Computed values

B11 TiAg, Au substituting for Ti (Au_Ti), on 1 of 16 sublattice sites by r2SCAN meta-GGA → energy of substitution 0.3 eV
SrMgBiI [R-3m] by rVV10 → B_0 23 GPa
MnSb2 [Pa-3] by DFT (PBEsol) → C44 21.74 GPa, maximum site-projected spin moment 3.166 Bohr magnetons, ν_H 0.331, polycrystalline longitudinal sound velocity 3.805 km s⁻¹, polycrystalline transverse sound velocity 1.913 km s⁻¹, θ_D from the mean sound velocity 226.0 K [lab value: MnSb2 (Pnnm): ordered moment 2.7 μB (for Mn, 4 K, powder neutron diffraction)]
Be2HgZn3S6 [C2] by MS1 → directional harmonic mean hole mass ⟨1/m_h*⟩⁻¹ 0.534 m₀
CaRh4P3 [P4/mmm], Pt substituting for Rh (Pt_Rh), on 1 of 16 sublattice sites by AM05 (remark: doubtful: it includes the strain energy of another functional's geometry) → energy of substitution 0.7 eV
CoIrAl2O8 [Immm] by r2SCAN meta-GGA → B_0 243 GPa
ZrMoO4 [I41/amd], (110) face, thickness t = 7.0 Å by DFT (PBEsol) (remark: doubtful) → E_vac − E_F 3.5 eV
InGa4Al3Se8 [P3m1], Si substituting for Al (Si_Al) (site 1 of 3), on 1 of 12 sublattice sites by rVV10 → energy of substitution 2.1 eV
Pb4CdTe5 [C2/m], (100) face, thickness t = 15.4 Å by DFT (PBEsol) → IP 4.4 eV
Ba4SrAu5 [P4/mmm], (110) surface, 11.0 Å film by vdW-DF3-opt2 → density of states N(E) averaged over approximately E_F ± 0.2 eV 0.916 states/eV per atom
LiH2OCl [Pmma] by HSE06 hybrid DFT → computed largest eigenvalue gap in the neighborhood of the Fermi level 6.861 eV, computed highest occupied to lowest unoccupied eigenvalue gap 6.861 eV
MgV2Ga4 [I4/mmm], neutral Ga vacancy, 28-atom cell by optB88-vdW → density of states N(E) averaged over approximately E_F ± 0.4 eV 0.641 states/eV per atom
InGa2AlAs4 [Pmm2], Si substituting for Ga (site 1 of 2), 1 in 8 by r2SCAN meta-GGA → a-axis lattice constant 4.077 angstrom, lattice constant b 4.117 angstrom, c-axis lattice parameter 11.54 angstrom, ⟨d_NN⟩ (dopant site, 4-fold coordination) 2.409 angstrom, relative change in mean atomic volume 0.339 %
Ag2CuAl2 [Imm2], (010) surface, 7.5 Å film by SCAN+rVV10 (remark: doubtful: it includes the strain energy of another functional's geometry) → surface formation energy 1.5 J/m^2
BaSrPt2Pb6 [Amm2] by SCAN (remark: doubtful: it includes the strain energy of another functional's geometry) → formation enthalpy -0.6 eV per atom
Co2Pd2Ni [I4mm] by r2SCAN meta-GGA → density of states N(E) averaged over approximately E_F ± 0.2 eV 0.904 states/eV per atom, spin polarisation of the electronic states near the Fermi level -65.39 %, maximum site-projected spin moment 2.099 Bohr magnetons
ZrPd12Bi3 [P4/mmm], neutral vacancy on the Pd sublattice (V_Pd) (site 1 of 5), 32-site supercell by HSE06 hybrid DFT → density of states N(E) averaged over approximately E_F ± 0.4 eV 0.432 states/eV per atom
In4GaAs3Sb2 [R3m], (11-20) surface, 4.4 Å film by r2SCAN meta-GGA → surface formation energy 0.4 J/m^2
La3RhAl3Ge2 [P-62m], (10-10) surface, 18.7 Å film by HISS → E_vac − E_F 2.7 eV
KSnFBr2 [P21/m], neutral Br vacancy (5-fold site), 30-atom cell, from the pure elements by HSE06+D3(BJ) (remark: doubtful: it includes the strain energy of another functional's geometry) → formation energy E_f 3.4 eV
CdHg3Te4 [R3m], (11-20) surface, 4.6 Å film by r2SCAN meta-GGA → computed minimum direct band gap 1.720 eV
ScZrRuFe [F-43m], (110) face, thickness t = 6.7 Å by HSE03 → magnetic moment per atom 0.5 μB/atom
MnFe4PdNi4 [P4mm], Mo substituting for Fe (Mo_Fe) (site 1 of 4), x_Mo = 12.5% by DFT (PBEsol) → density of states N(E) averaged over approximately E_F ± 0.4 eV 1.022 states/eV per atom, spin polarisation of the electronic states near the Fermi level -11.62 %, cell spin magnetic moment 26.36 Bohr magnetons, maximum site-projected spin moment 2.722 Bohr magnetons
HfTi2VN4 [P4mm], Mo substituting for Ti (Mo_Ti) (site 1 of 2), on 1 of 8 sublattice sites by r2SCAN meta-GGA → density of states N(E) averaged over approximately E_F ± 0.4 eV 0.522 states/eV per atom